First-principles data

ordered WSe₁.₂₅Te₀.₇₅ (P1, #1)
functional: rVV10
calculated widest gap near the Fermi level: 0.866 eV
calculated gap between filled and empty levels: 0.866 eV

TaNbO₅ (Pmc2₁, #26), N atom occupying an O lattice site (site 1 of 5), 5% N-doped
functional: HSE06@PBE
remark: doubtful
calculated widest gap near the Fermi level: 2.569 eV

Cs2PtH6 (Fm-3m), Cr substituting for Pt, 1 in 4
functional: GGA-PBE
calculated widest gap near the Fermi level: 2.255 eV
calculated gap between filled and empty levels: 0.000 eV

MgCd2ZnTe4 (Amm2)
functional: HSE
calculated widest gap near the Fermi level: 1.855 eV
calculated gap between filled and empty levels: 1.855 eV

iridium disulfide (Pnma, #62)
functional: PBE0
calculated widest gap near the Fermi level: 1.745 eV
calculated gap between filled and empty levels: 1.745 eV
measured: optical gap 0.9 eV (orthorhombic, polycrystal, p-type)

WMoO6 (P21)
functional: GGA-PBEsol
calculated widest gap near the Fermi level: 1.314 eV
calculated gap between filled and empty levels: 1.314 eV

GaAl₅P₃As₃ (P3m1, #156)
functional: AM05
calculated widest gap near the Fermi level: 1.299 eV
calculated gap between filled and empty levels: 1.299 eV

ordered Si₂.₂₅Ge₀.₇₅N₄ (P1, #1), C atom occupying a N lattice site (site 3 of 16), 1-in-16 replacement
functional: GGA-PBE
calculated widest gap near the Fermi level: 2.973 eV
calculated gap between filled and empty levels: 0.815 eV

CaY₂Te₂Se₂ (P2/m, #10)
functional: GGA-PBEsol
calculated widest gap near the Fermi level: 0.811 eV
calculated gap between filled and empty levels: 0.811 eV

ordered Ge₀.₅Si₀.₅O₂ (Cmmm, #65)
functional: HSE06@PBE
calculated widest gap near the Fermi level: 5.070 eV
calculated gap between filled and empty levels: 5.070 eV

ScGa₂AlO₆ (R3, #146)
functional: B3LYP
calculated widest gap near the Fermi level: 6.177 eV
calculated gap between filled and empty levels: 6.177 eV

ordered Ga₀.₆₂₅Al₀.₃₇₅N (P3m1, #156), neutral missing Ga atom (site 5 of 5), 48-site supercell
functional: HSE06@PBE
calculated widest gap near the Fermi level: 1.455 eV
calculated gap between filled and empty levels: 0.735 eV
net spin moment of the cell: 3 μB
largest spin moment on one atom: 0.274 μB

CaZnO₂ (P4̄m2, #115), Sn atom occupying a Zn lattice site, 1-in-8 replacement
functional: HSE06@PBE
remark: doubtful
calculated widest gap near the Fermi level: 1.388 eV

3R-copper aluminum oxide
functional: HSE
calculated widest gap near the Fermi level: 3.555 eV
calculated gap between filled and empty levels: 3.555 eV

ordered Zn₀.₅Cd₀.₅Te (R3m, #160), neutral missing Te atom (next to 3 Cd and 1 Zn), 28-site supercell
functional: WC
calculated widest gap near the Fermi level: 1.250 eV
calculated gap between filled and empty levels: 1.250 eV

alpha-KHF2 (I4/mcm)
functional: HSE
calculated widest gap near the Fermi level: 9.393 eV
calculated gap between filled and empty levels: 9.393 eV

O-form phosphorus pentoxide, neutral missing O atom (site 2 of 3), 42-site supercell
functional: GGA-PBE
calculated widest gap near the Fermi level: 3.578 eV
calculated gap between filled and empty levels: 3.578 eV
measured: undoped P2O5 (amorphous): optical gap 8.6 eV (UV absorption edge)

t-zirconia
functional: GGA-PBE
calculated widest gap near the Fermi level: 3.965 eV
calculated gap between filled and empty levels: 3.965 eV
measured: band gap 5.8 eV (tetragonal)

BiSbTe3 (C2/m)
functional: B3LYP
calculated widest gap near the Fermi level: 0.821 eV
calculated gap between filled and empty levels: 0.821 eV

Si₂CN₄ (Aea2, #41)
functional: r²SCAN
calculated widest gap near the Fermi level: 4.910 eV
calculated gap between filled and empty levels: 4.910 eV

GeSi3O8 (C2), neutral Si vacancy (site 1 of 2), 24-atom cell
functional: GGA-PBEsol
calculated widest gap near the Fermi level: 2.749 eV
calculated gap between filled and empty levels: 1.083 eV

alpha-silicon nitride, Ce atom occupying a Si lattice site (site 2 of 2), 1-in-12 replacement
functional: r2SCANh
calculated widest gap near the Fermi level: 3.125 eV
calculated gap between filled and empty levels: 3.125 eV
measured: undoped Si3N4 (P31c): optical gap 5.6 eV (powder, diffuse reflectance edge)

InGaAlP3 (P3m1), Mg substituting for In, under +1% of biaxial strain in the (0001) plane (on the ordered crystal's own axes), 1 in 4
functional: GGA-PBEsol
calculated widest gap near the Fermi level: 0.989 eV
calculated gap between filled and empty levels: 0.000 eV

HgZnSeSO₈ (Pm, #6), N atom occupying an O lattice site (site 2 of 6), 1-in-16 replacement
functional: HSE06@PBE
remark: doubtful
calculated widest gap near the Fermi level: 2.010 eV

alpha-Ga4GeO8 (C2/m), neutral O interstitial, 26-atom cell
functional: HSE06@PBE
calculated widest gap near the Fermi level: 3.182 eV
calculated gap between filled and empty levels: 3.182 eV

Mg₄CdZnO₆ (P3̄m1, #164)
functional: GGA-PBE
calculated widest gap near the Fermi level: 2.276 eV
calculated gap between filled and empty levels: 2.276 eV

InGa₃Al₂N₆ (P3m1, #156), neutral In-on-Ga antisite defect (site 2 of 3), 36-site supercell
functional: GGA-PBE
calculated widest gap near the Fermi level: 1.249 eV
calculated gap between filled and empty levels: 1.249 eV

ScGa3Al2N6 (Cm)
functional: GGA-PBEsol
calculated widest gap near the Fermi level: 2.728 eV
calculated gap between filled and empty levels: 2.728 eV

trigonal lithium hexafluorozirconate, neutral Cu in an interstitial position, 27-site supercell
functional: HSE03
calculated widest gap near the Fermi level: 2.971 eV
calculated gap between filled and empty levels: 1.088 eV
net spin moment of the cell: 1 μB
largest spin moment on one atom: 0.191 μB

ordered Mg₀.₅Cd₀.₅S (I4̄2d, #122), neutral interstitial S, 32-site supercell
functional: r²SCAN
calculated widest gap near the Fermi level: 2.031 eV
calculated gap between filled and empty levels: 2.031 eV

magnesium cobalt sulfide (Fd3̄m, #227), P atom occupying a S lattice site, 1-in-16 replacement
functional: GGA-PBEsol
remark: doubtful: the moment doesn't fit the electron count, so bands are partly filled on this k-mesh
calculated widest gap near the Fermi level: 0.210 eV
calculated gap between filled and empty levels: 0.000 eV

ordered InSe₀.₅S₀.₅ (R3m, #160), neutral interstitial In, 28-site supercell
functional: rev-vdW-DF2
calculated widest gap near the Fermi level: 0.202 eV
calculated gap between filled and empty levels: 0.000 eV